Calculated properties

Formula & Space group & Case & measured & Theory & Result \\
\hline
SrI2 & Pnma & - & volume 42.38 Å³/atom (diffraction) & rev-vdW-DF2 & average volume per atom 42.1 Å3/atom \\
SmCo2N2 & I4/mmm & - & - & DFT-PBEsol & volumetric mass density 9.10 g/cm3; N(E_F) 0.73 per eV per atom \\
SrGaGeH & P3m1 & - & - & DFT-HSE06 & calculated energy gap 1.04 eV \\
CsCl-type BrTl & - & - & electronic permittivity 5.4 (table mostly at 300 K) & DFT-r2SCAN & electronic dielectric permittivity ε_el (r2SCAN meta-GGA) 5.67 \\
rhombohedral GeI2Y2 & R-3m, rhombohedral & - & - & r2SCAN+rVV10 & magnetization M 0.00 Bohr magnetons per atom \\
trigonal PdPt2S6 & P3m1, trigonal & temperature: 300 & - & Boltzmann equation in PET-MAD, on a structure that the potential relaxed and DFT didn't & κ_C/(κ_P + κ_C) at 300 K (phonon BTE, ML potential) 0.0 %; τ_4ph⁻¹/τ_tot⁻¹ for heat-carrying phonons at T = 300 K (machine-learned potential, Boltzmann equation) 7 %; phonon mean free path at 50% cumulative lattice thermal conductivity at 300 K (BTE, machine-learning potential) 272.1 nm \\
InGeTe & R-3m & temperature: 600, doping: 20 & - & DFT-r2SCAN & n-type conductivity mass at 600 K and a doping level of 10²⁰ cm⁻³ 0.17 m0; n-type N_v*K* at 600 K and a carrier density of 10²⁰ cm⁻³ 0.8; hole conductivity effective mass m*_c (p = 10²⁰ cm⁻³, T = 600 K) 0.30 m0; N_v*K* for holes (p = 10²⁰ cm⁻³, T = 600 K) 1.4; two-signed thermoelectric power at T = 600 K 90 μV K⁻¹ \\
chalcopyrite AlCuS2 & I-42d, tetragonal & carriers: electrons & - & full matrix elements in PBEsol, on HSE06's bands & electron mobility μ_e (full matrix elements) 350 cm²/Vs \\
Li4AlH3O2 & R-3m & - & - & r2SCAN+D4 & ΔE_f -1.46 eV/atom \\
tetragonal AlI4Na & I4_1/a, tetragonal & - & - & r2SCAN+rVV10 & volumetric mass density 3.70 g/cm3; E_coh per atom 2.75 eV/atom \\
tetragonal As2CsGeZn4 & P4/mmm, tetragonal & - & - & DFT-r2SCAN & volumetric mass density 5.61 g/cm3; formation energy ΔE_cp relative to the most competing phases 12 meV/atom; N(E_F) 0.19 per eV per atom \\
Y2CuSi3 & P-6m2 & - & - & DFT-PBEsol & resistivity ρ at 300 K 21.6 μΩ cm \\
tetragonal Ca3K9Rh4Si4 & P4/mmm, tetragonal & - & - & DFT-r2SCAN & volumetric mass density 2.05 g/cm3; formation energy ΔE_cp relative to the most competing phases 46 meV/atom; E_coh per atom 3.20 eV/atom; N(E_F) 0.53 per eV per atom \\
monoclinic CrLi2O3 & C2/c, monoclinic & - & - & derived from harmonic phonons (r2SCAN+U, with PBEsol+U's Born charges) & r2SCAN+U lattice heat capacity per unit volume at 298 K in the harmonic approximation 2.99 MJ/(m³·K) \\
GeIBr & Pnma & - & - & DFT-HSE06 & calculated energy gap 3.05 eV \\
rhombohedral CoLaO3 & R-3c, rhombohedral & - & band gap 0.6 eV (rhombohedral distorted perovskite) & r2SCAN+U & calculated lowest direct bandgap 1.73 eV \\